First-principles data

monoclinic ordered Zr$_{0.5}$Ti$_{0.5}$S$_{3}$ (Pm), nanosheet, 1 layer; DFT-LDA (remark: doubtful); ionization potential: 5.94 eV
MgHgS2 (R3m), neutral Mg-on-Hg antisite, 28-atom cell, from the pure elements; PET-OMat-S (machine-learned potential); defect formation energy: -2.62 eV
tetragonal CoIr$_{5}$Mg$_{2}$B$_{2}$ (P4/mbm); r2SCAN+rVV10 (remark: doubtful: it includes the strain energy of another functional's geometry); energy of formation: -0.41 eV per atom
triclinic ordered Cs$_{2}$Hf$_{0.5}$Zr$_{0.5}$I$_{3.5}$Br$_{2.5}$ (P1); DFT (PBEsol) (remark: doubtful); mean electron mass: 1.22 electron masses
trigonal V$_{3}$CN$_{2}$ (P$\bar{3}$m1), oxygen-on-carbon substitution, 1 in 4; r2SCAN meta-GGA; density of states within about 0.4 eV of the Fermi level: 0.704 states/eV per atom
orthorhombic Ti$_{2}$WHfO$_{8}$ (Cmm2), molybdenum-on-titanium substitution (site 2 of 2), 1 in 4; DFT (PBE); lattice constant a: 6.701 Å; lattice constant b: 6.846 Å; lattice constant c: 6.045 Å; mean distance from the doped site to its 6 nearest neighbours: 2.084 Å; change in volume per atom: 0.632 %
c-BN(110) slab, 8.9 Å film; RPBE (remark: doubtful: it includes the strain energy of another functional's geometry); surface energy: 2.52 J/m²
rhombohedral LaCsS$_{2}$ (R$\bar{3}$m), neutral cesium vacancy, under +2% of biaxial strain in the (0001) plane (on the ordered crystal's own axes), 28-atom cell, from the pure elements; MACE-MPA-0 (machine-learned potential); defect formation energy: 2.37 eV
rhombohedral W$_{3}$Ag$_{3}$Ta$_{2}$ (R$\bar{3}$m); EAM (force field); shear modulus (Hill average): 83.68 GPa; Young's modulus (Hill average): 225.6 GPa; highest zone-centre vibration of the computed cell: 220.2 cm⁻¹
SnSSe, nanosheet; HSE03 (remark: doubtful); electron affinity: 5.33 eV
CuPt-ordered Ga$_{0.5}$Al$_{0.5}$As, indium-on-aluminum substitution, 1 in 7; DFT (PBEsol); lattice constant a: 4.030 Å; lattice constant c: 19.75 Å; mean distance from the doped site to its 4 nearest neighbours: 2.600 Å; change in volume per atom: 1.476 %
rock-salt VC, scandium-on-vanadium substitution, 1 in 16; optB88-vdW; density of states within about 0.4 eV of the Fermi level: 0.565 states/eV per atom
hexagonal VMoS$_{4}$ (P$\bar{6}$m2), neutral vanadium-on-molybdenum antisite, 24-atom cell; DFT (PBE); density of states within about 0.4 eV of the Fermi level: 0.391 states/eV per atom; spin polarisation near the Fermi level: -19.02 %; net spin moment of the cell: 3.417 μB; largest spin moment on one atom: 0.895 μB
tetragonal ordered Sn$_{0.5}$Si$_{0.5}$O$_{2}$(100) slab (P$\bar{4}$2$_{1}$m), 4.5 Å film; SevenNet-0 (machine-learned potential); surface energy: 0.27 J/m²
In4CN3 (Pm-3m); PET-OMat-S (machine-learned potential); volume: 13.3 Å³ per atom
NbWSe3S (Cm); DFT-LDA (remark: doubtful: it includes the strain energy of another functional's geometry); energy of mixing from NbWS4 and NbWSe4 in the Pm structure: 4.924 meV/atom
zinc-blende AlN, silicon-on-nitrogen substitution, 1 in 16; r2SCAN meta-GGA; lattice constant a: 4.448 Å; mean distance from the doped site to its 4 nearest neighbours: 2.253 Å; change in volume per atom: 5.626 %
trigonal ordered InSe$_{0.75}$S$_{0.25}$ (P3m1), neutral sulfur-on-selenium antisite (site 2 of 3), 32-atom cell, from the pure elements; PET-OMat-S (machine-learned potential) (remark: doubtful: it includes the strain energy of another functional's geometry); defect formation energy: -0.09 eV
SrFe2As2 (I4/mmm); DFT (PBE) (remark: doubtful); volume: 18.4 Å³ per atom [experiment: volume 19.04 Å³/atom (diffraction)]
fluorite-type NbH2 (Fm-3m), neutral H vacancy, 24-atom cell; DFT-LDA; density of states within about 0.4 eV of the Fermi level: 0.357 states/eV per atom
lautite (CuAsS) (Pnma), (001) surface, 10.7 Å film; DFT (PBEsol); surface energy: 1.06 J/m²
monoclinic GeSi$_{2}$N$_{4}$ (Cc), carbon-on-nitrogen substitution (site 2 of 4), 1 in 16; HSE06@PBE; calculated gap between filled and empty levels: 2.229 eV; net spin moment of the cell: 1 μB; largest spin moment on one atom: 0.220 μB
Co, slab cut parallel to the (111) plane, about 8 Å thick, with Ru for the outermost Co; PBE+rVV10L; net moment: 0.70 μB per atom
WMoTe4 (P-3m1); DFT-LDA; calculated widest gap near the Fermi level: 0.738 eV; calculated gap between filled and empty levels: 0.738 eV
tetragonal ordered Cs$_{0.5}$K$_{0.5}$(110) slab (P4/mmm), 12.2 Å film; DFT (PBE); work function: 2.19 eV
orthorhombic CoFe$_{3}$(100) slab (Pmma), 5.9 Å film; DFT-LDA; density of states within about 0.2 eV of the Fermi level: 0.952 states/eV per atom; spin polarisation near the Fermi level: -42.78 %; largest spin moment on one atom: 2.729 μB
monoclinic ordered Si$_{2.5}$Ge$_{1.5}$C (Cm); GFN1-xTB (tight binding); density of states within about 0.4 eV of the Fermi level: 0.114 states/eV per atom
InBNSb (R3m), neutral Sb-on-In antisite, 28-atom cell; DFT (PBEsol); density of states within about 0.4 eV of the Fermi level: 0.184 states/eV per atom
rhombohedral Sb$_{2}$S$_{3}$ (R$\bar{3}$m); r2SCAN+D3(BJ); hole mass (harmonic mean over directions): 0.588 m_e
orthorhombic NiCoFeMn(110) slab (Pmm2), 4.0 Å film; DFT (PBEsol); surface energy: 2.61 J/m²
monoclinic ordered Ba$_{0.5}$Sr$_{0.5}$Rh$_{2}$Ge$_{2}$ (C2/m), neutral germanium vacancy (site 1 of 2), 30-atom cell; WC; density of states within about 0.4 eV of the Fermi level: 0.373 states/eV per atom
willemite-II Si$_{3}$N$_{4}$, indium-on-silicon substitution, 1 in 12; DFT (PBEsol) (remark: doubtful: it includes the strain energy of another functional's geometry); substitution energy: 4.78 eV